Task: estimate the DD-RSH-CAM result for the point defect In_Sn in lead metastannate (PbSnO3) in R-3c (1/6 substitution).
Answer: calculated max. energy gap near EF 2.287 eV, calculated energy gap between occupied and unoccupied states 0.480 eV, total spin magnetic moment of the cell 1 μB and largest on-site spin moment 0.140 μB
Experiment gives undoped PbSnO3 (Fd-3m) a band gap of 2.8 eV (powder, UV-vis diffuse reflectance).

Q: What does DFT (PBEsol) give for KAgF5 in C2/m?
A: The density of states within about 0.2 eV of the Fermi energy is 0.075 states/eV per atom, the Voigt–Reuss–Hill shear modulus is 12.33 GPa, the VRH Young's modulus is 30.15 GPa, the ν (Hill average) is 0.222, the aggregate compressional wave velocity VP is 3.048 km s⁻¹ and the aggregate shear-wave velocity VS is 1.821 km s⁻¹.

Task: estimate the HSE06 hybrid DFT result for the point defect Cl_N (site 2 of 2) in orthorhombic magnesium silicon nitride (1/16 substitution).
Answer: lattice parameter along the a axis 5.384 Å, unit cell dimension b 6.556 Å, unit cell dimension c 5.063 Å, avg. dopant–NN distance (2 neighbors) 2.283 Å and change in cell volume per atom 5.667 %

Task: estimate the DFT (PBEsol) result for Ca14Mg4SN11 in P1.
Answer: largest on-site spin moment 0.048 μB

Task: estimate the BEEF-vdW result for La4Ag2As4SO in Cm.
Answer: electron effective mass m* 0.54 m₀

Task: estimate the HSE06 hybrid DFT result for Zr2Ta3Si4 in P2_1/c.
Answer: ΔEf -0.93 eV per atom

Task: estimate the SevenNet-l3i5 (machine-learned potential) result for the neutral point defect Ga_Sc (14-fold site) in Sc3Rh4Ga in R-3m (32-atom supercell, referenced to the pure elements).
Answer: defect formation enthalpy ΔHf 0.77 eV

Q: What does r2SCAN meta-GGA give for the (101) surface of Y5Sc4Rh4 in I4/m (7.8 Å film)?
A: The electron work function is 3.07 eV.

Q: What does r2SCAN meta-GGA give for Ba3In2P4 in C2/c?
A: The lattice parameter along the a axis is 14.07 Å, the unit cell dimension b is 10.91 Å and the unit cell dimension c is 7.127 Å.

Q: What does HSE06 hybrid DFT give for a neutral B interstitial in V15Ru in Pm-3m (32-atom cell)?
A: The density of states within about 0.4 eV of the Fermi energy is 0.957 states/eV per atom.

Task: estimate the DFT (PBEsol) result for a (100)-oriented FeCoPt surface in I4mm (film thickness 6.7 Å).
Answer: magnetization M 1.68 μB/atom

Q: What does r2SCAN+D3(BJ)-ATM+SOC give for the point defect In_Au (5-fold site) in YAu2Al4Si in P4/nmm (1/8 substitution)?
A: The substitution energy is 2.64 eV.

Q: What does r2SCAN meta-GGA give for the neutral point defect Al_Ni (next to 6 Al and 4 Ni) in CaNi5Al7 in Imm2 (26 atoms/cell)?
A: The density of states within about 0.4 eV of the Fermi energy is 0.378 states/eV per atom.

Task: estimate the LDA (VWN) result for NaLiS2 in I-4m2.
Answer: calculated band gap Eg 1.21 eV

Q: What does vdW-DF-cx give for the point defect Si_As in SrAsH in P2_1/m (1/16 substitution) (remark: doubtful: it includes the strain energy of another functional's geometry)?
A: The substitution energy is 2.10 eV.

Q: What does vdW-DF3-opt1 give for a (010)-oriented LaY2Ni4Zn2 surface in C2/m (film thickness 4.1 Å) (remark: doubtful: it includes the strain energy of another functional's geometry)?
A: The surface energy is 1.48 J m-2.

Q: What does TPSS give for the (100) surface of Ca2PF in Pmmn (9.6 Å film)?
A: The electron work function is 3.21 eV.

Q: What does PET-OMat-S (machine-learned potential) give for a neutral Al-on-Rh antisite in RuRhCoAl in P3m1 (36-atom cell, from the pure elements)?
A: The defect formation enthalpy ΔHf is -0.54 eV.

Task: estimate the DFT (PBEsol) result for the neutral point defect Au_Sr (14-fold site) in Sr4Au2N in I4/mmm (35 atoms/cell).
Answer: density of states within about 0.4 eV of the Fermi energy 0.491 states/eV per atom

Task: estimate the DFT-LDA result for a neutral S vacancy (site 3 of 3) in Hf2S3Se in P3m1 (24-atom cell) (remark: doubtful: the moment doesn't fit the electron count, so bands are partly filled on this k-mesh).
Answer: total spin magnetic moment of the cell 0.734 μB and largest on-site spin moment 0.170 μB

Q: What does DFT-LDA give for TlO4Br in Pnma?
A: The calculated max. energy gap near EF is 2.969 eV and the calculated energy gap between occupied and unoccupied states is 2.969 eV.

Q: What does rMS-RPBEl give for the (11-20) surface of KBiSSe in R3m (10.4 Å film)?
A: The valence band maximum below the vacuum level is 4.36 eV.

Task: estimate the DFT (PBEsol) result for Hf2BC3 in Imm2.
Answer: density of states within about 0.4 eV of the Fermi energy 0.292 states/eV per atom

Q: What does DFT (PBEsol) give for a (010)-oriented NbW2Mo surface in Immm (film thickness 9.0 Å)?
A: The electron work function is 4.66 eV.

Task: estimate the DFT (PBEsol) result for a slab model of the (11-20) surface of BaAuGe (approximately 9 Å thick, indexed in the ordered unit cell, with Sr on the outermost Ba sites).
Answer: calculated band gap Eg 0.00 eV

Task: estimate the r2SCAN meta-GGA result for a (100)-oriented CaTiIr2Ge surface in I-4m2 (film thickness 6.0 Å).
Answer: density of states within about 0.2 eV of the Fermi energy 0.515 states/eV per atom

Q: What does HSE06 hybrid DFT give for the neutral point defect Ba_i in Ba2MgAu3Zn4 in P-4m2 (30-atom supercell, referenced to the pure elements) (remark: doubtful: it includes the strain energy of another functional's geometry)?
A: The defect formation enthalpy ΔHf is 3.11 eV.

Q: What does DFT (PBEsol) give for SnAt2 in P6_3mc?
A: The calculated band gap Eg is 0.96 eV.

Q: What does r2SCAN meta-GGA give for the point defect Mn_Cu (8-fold site) in Sr5Cu3 in Fmmm (1/12 substitution)?
A: The lattice parameter along the a axis is 11.62 Å, the unit cell dimension b is 11.60 Å, the unit cell dimension c is 15.92 Å, the avg. dopant–NN distance (8 neighbors) is 3.581 Å and the change in cell volume per atom is 1.561 %.

Task: estimate the rMS-RPBEl result for Pt substituting for Ir in Mg3Ir3ZnGa2 in P-62m (1 in 9) (remark: doubtful: it includes the strain energy of another functional's geometry).
Answer: substitution energy -0.71 eV

Task: estimate the DFT (PBEsol) result for ordered Cd0.6Zn0.4Se0.6Te0.4 in Cm.
Answer: ΔEf -0.50 eV per atom

Q: What does r2SCAN+rVV10 give for Pb3S2Se in P2_1/m?
A: The electron effective mass m* is 0.17 m₀.